Computed values

Hf2Pt3S7Se3 (Cm), 2D sheet, 2 layers; HSEsol+SOC (remark: doubtful); IP: 5.91 eV
MgHf5N6 (C2/m); PBEsol (remark: without LO-TO splitting); highest-frequency Γ mode without LO–TO splitting: 585 cm-1
ScVO4 (P2/c), neutral vanadium-site vacancy, 48-atom cell; DD-RSH-CAM (remark: doubtful); calculated maximum gap around the Fermi energy: 3.535 eV; calculated HOMO-LUMO gap: 3.535 eV; net spin magnetic moment per cell: 1 μB; maximum site-projected spin moment: 1.234 μB [lab value: undoped ScVO4 (I41/amd): optical gap = 3.49 eV (77 K, lowest band of the luminescence excitation spectrum)]
Pb3TeSeBr2 (P-1); PET-MAD-S 1.6 (machine-learned potential); compression modulus: 14 GPa
ordered PdGe0.5Si0.5 (P4mm), (110) surface, 4.8 Å film; r²SCAN; surface formation energy: 0.72 J/m^2
TiCr5Si2 (P-4m2); r²SCAN; calculated E_gap: 0.00 eV
Cu2GeTe3 (P1), neutral antisite Te on the Ge sublattice (site 3 of 4), 24-atom cell, from the pure elements; PBEsol; ΔEf: 1.04 eV
B2 PdCu (Pm-3m), Ge substituting for Cu, 1 in 16; r²SCAN; lattice parameter a: 2.983 Å; doped-site bond distance d_avg, averaged over the 8 nearest neighbours: 2.541 Å; per-atom volume change ΔV/V0: 0.363 %